Calculated properties

formula  space group  case  theory  remark  result  experiment
MnP-type tungsten phosphide  -  +1% (010) biaxial strain  DFT (r2SCAN)  -  density of electronic states g(E) within roughly 0.2 eV on either side of the Fermi level 0.386 states/eV per atom; energy difference ΔE with respect to the unstrained lattice 4.506 meV/atom; mean biaxial stress (tension positive) 4.867 GPa  -
Hf2SnN  P6_3/mmc  in the Ti2SnN lattice  DFT (PBEsol)  -  density of electronic states g(E) within roughly 0.2 eV on either side of the Fermi level 0.339 states/eV per atom  -
MgRhZn  Amm2  +3% (100) biaxial strain  rev-vdW-DF2  -  density of electronic states g(E) within roughly 0.2 eV on either side of the Fermi level 0.263 states/eV per atom  -
Ti2PdNi3Al2  P-4m2  +3% shear strain between [001] and [100]  HSEsol+SOC  -  density of electronic states g(E) within roughly 0.2 eV on either side of the Fermi level 0.503 states/eV per atom; energy difference ΔE with respect to the unstrained lattice 1.257 meV/atom; shear stress σs 1.997 GPa  -
BaNi3O4  Cmmm  -  optB86b-vdW  -  density of electronic states g(E) within roughly 0.2 eV on either side of the Fermi level 0.559 states/eV per atom; spin polarization around the Fermi energy -62.67 %; largest atomic spin magnetic moment 0.953 μ_B  -
TaW2Mo3  P4/mmm  -  TPSS  -  density of electronic states g(E) within roughly 0.2 eV on either side of the Fermi level 0.489 states/eV per atom  -
TiZrGe  P4/nmm  -  DFT (r2SCAN)  doubtful: the average over energy may be far from the value at the Fermi level itself, and can even change the other way  density of electronic states g(E) within roughly 0.2 eV on either side of the Fermi level 0.793 states/eV per atom  -
Si3Te4  R-3m  -  hybrid DFT (HSE06)  doubtful  density of electronic states g(E) within roughly 0.2 eV on either side of the Fermi level 0.462 states/eV per atom  -
Ag7Cu  Fm-3m  -  LDA (VWN)  -  density of electronic states g(E) within roughly 0.2 eV on either side of the Fermi level 0.292 states/eV per atom  -
V3Re  Fm-3m  -  DFT (PBEsol)  -  density of electronic states g(E) within roughly 0.2 eV on either side of the Fermi level 0.923 states/eV per atom; Fermi velocity averaged over the Fermi surface 4.773 10⁵ m/s; isotropic shear modulus μ (Hill approximation) 71.03 GPa; Hill-averaged Young's modulus 195.1 GPa; second-order elastic constant C11 402.8 GPa; second-order elastic constant C12 182.5 GPa  -
CaAl4  I4/mmm  -  MS1  -  density of electronic states g(E) within roughly 0.2 eV on either side of the Fermi level 0.252 states/eV per atom  -
Hf2CrN  Immm  on the lattice of Hf2TiN  MN15-L  -  density of electronic states g(E) within roughly 0.2 eV on either side of the Fermi level 0.596 states/eV per atom; Fermi velocity averaged over the Fermi surface 3.080 10⁵ m/s; spin polarization around the Fermi energy 33.78 %; largest atomic spin magnetic moment 3.385 μ_B  -
D022 VNi3  -  under +3.38% shear between [100] and [001]  DFT (PBEsol)  -  density of electronic states g(E) within roughly 0.2 eV on either side of the Fermi level 0.662 states/eV per atom; Fermi velocity averaged over the Fermi surface 2.730 10⁵ m/s; energy difference ΔE with respect to the unstrained lattice 5.977 meV/atom; shear stress σs 5.249 GPa  -
titanium diselenide  P6_3mc  +1.6% (0001) biaxial strain  optB88-vdW  -  density of electronic states g(E) within roughly 0.2 eV on either side of the Fermi level 0.331 states/eV per atom; energy difference ΔE with respect to the unstrained lattice 4.515 meV/atom; mean biaxial stress (tension positive) 1.999 GPa  -
In2BiS  R-3m  -  DFT (LDA)  -  density of electronic states g(E) within roughly 0.2 eV on either side of the Fermi level 0.465 states/eV per atom; Fermi velocity averaged over the Fermi surface 8.107 10⁵ m/s  -
InGa  Fd-3m  -  TM  -  density of electronic states g(E) within roughly 0.2 eV on either side of the Fermi level 0.458 states/eV per atom  -
Cd2PtAg  P4/mmm  on the lattice of Mg2PtAg  hybrid DFT (HSE06)  -  density of electronic states g(E) within roughly 0.2 eV on either side of the Fermi level 0.316 states/eV per atom  -
HfMo2N2  Immm  -  r2SCAN+rVV10  -  density of electronic states g(E) within roughly 0.2 eV on either side of the Fermi level 0.434 states/eV per atom  -
SrCdSi  I-4m2  -  r2SCAN+D3(BJ)  -  density of electronic states g(E) within roughly 0.2 eV on either side of the Fermi level 0.468 states/eV per atom  -
V6NiPt  Pm-3  on the lattice of Ta6NiPt  hybrid DFT (HSE06)  -  density of electronic states g(E) within roughly 0.2 eV on either side of the Fermi level 0.974 states/eV per atom  -
BaSrMg  Imma  in the BaCaMg lattice  vdW-DF2  -  density of electronic states g(E) within roughly 0.2 eV on either side of the Fermi level 1.236 states/eV per atom  -
Mo4GaC2As  P-6m2  -  SOGGA  -  density of electronic states g(E) within roughly 0.2 eV on either side of the Fermi level 0.581 states/eV per atom  -
Cd3Sb2  P-3m1  -  SCAN  -  density of electronic states g(E) within roughly 0.2 eV on either side of the Fermi level 0.307 states/eV per atom  -
tetracobalt nitride  Pm-3m  -1.5% (111) biaxial strain  r2SCAN+rVV10  -  density of electronic states g(E) within roughly 0.2 eV on either side of the Fermi level 0.829 states/eV per atom; spin polarization around the Fermi energy -75.32 %; largest atomic spin magnetic moment 2.101 μ_B; energy difference ΔE with respect to the unstrained lattice 2.574 meV/atom; mean biaxial stress (tension positive) -4.373 GPa  Co4N (Pm-3m): ordered moment = 1.48 μB (film, for Co, 300 K, XMCD)
Sc2ZrZn3  P4/mmm  -  DFT (r2SCAN)  -  density of electronic states g(E) within roughly 0.2 eV on either side of the Fermi level 0.800 states/eV per atom; directionally averaged bare plasma frequency 3.127 eV; Drude ħω_p (ab-plane component) 3.399 eV; c-axis Drude plasma frequency 2.497 eV; ρ0λ averaged over transport directions 17.71 10⁻¹⁶ Ω m²; product of resistivity and electron mean free path in the ab plane 15.59 10⁻¹⁶ Ω m²  -
TiTa2Cr  P4/mmm  -  DFT (LDA)  -  density of electronic states g(E) within roughly 0.2 eV on either side of the Fermi level 1.473 states/eV per atom; Fermi velocity averaged over the Fermi surface 3.559 10⁵ m/s  -
TaRhCoZn  I-4m2  at 5 GPa  optB86b-vdW  -  density of electronic states g(E) within roughly 0.2 eV on either side of the Fermi level 0.369 states/eV per atom; Fermi velocity averaged over the Fermi surface 5.207 10⁵ m/s  -
AgRhCuSi  F-43m  -  DFT (PBEsol)  -  density of electronic states g(E) within roughly 0.2 eV on either side of the Fermi level 0.461 states/eV per atom; Fermi velocity averaged over the Fermi surface 7.143 10⁵ m/s; isotropic shear modulus μ (Hill approximation) 27.76 GPa; Hill-averaged Young's modulus 79.41 GPa; second-order elastic constant C11 197.0 GPa; second-order elastic constant C12 186.3 GPa  -
Zn4OTe3  P-43m  -  optB88-vdW  doubtful  density of electronic states g(E) within roughly 0.2 eV on either side of the Fermi level 0.300 states/eV per atom  -
Pb4GeSn3  Amm2  -  hybrid DFT (HSE06)  -  density of electronic states g(E) within roughly 0.2 eV on either side of the Fermi level 0.116 states/eV per atom  -
Hf2Cr3Mn  R-3m  ε_[11-20] = +3.6%, uniaxial  hybrid DFT (HSE06)  -  density of electronic states g(E) within roughly 0.2 eV on either side of the Fermi level 0.501 states/eV per atom; energy difference ΔE with respect to the unstrained lattice 5.804 meV/atom; longitudinal stress in uniaxial tension (+) or compression (−) 0.761 GPa  -
Pd2B  Pnnm  ε_[001] = +1%, uniaxial  DFT (r2SCAN)  -  density of electronic states g(E) within roughly 0.2 eV on either side of the Fermi level 0.262 states/eV per atom; energy difference ΔE with respect to the unstrained lattice 0.655 meV/atom; longitudinal stress in uniaxial tension (+) or compression (−) 1.641 GPa  -